Computed values

Q: What does r2SCAN give for Sr$_{2}$MgN$_{6}$C$_{6}$O$_{6}$ (space group R$\bar{3}$)?
A: The static relative permittivity is 8.

Q: What does r2SCAN give for CaHOBr (space group P6$_{3}$mc)?
A: The static relative permittivity is 7.

Q: What does r2SCAN give for ordered ZnS$_{0.75}$Se$_{0.25}$ (space group Cm)?
A: The static relative permittivity is 9.

Task: estimate the r2SCAN result for YSc2In2N5 (space group Cm).
Answer: static relative permittivity 47

Q: What does r2SCAN give for β-magnesium pyrovanadate (uniaxial strain ε = +0.8% along [100])?
A: The static relative permittivity is 12.
When unstrained Mg2V2O7 (P-1) is measured, the static permittivity is 10.5 (polycrystal, microwave dielectric measurement).

Task: estimate the r2SCAN+D3(BJ)-ATM result for calcium magnesium dioxide (space group Pmmn).
Answer: static relative permittivity 23

Q: What does r2SCAN give for Al5C3N (space group P63mc) (+1% uniaxial strain along [11-20])?
A: The static relative permittivity is 14.

Task: estimate the PBEsol result for NaGeP (space group R3m).
Answer: static relative permittivity 14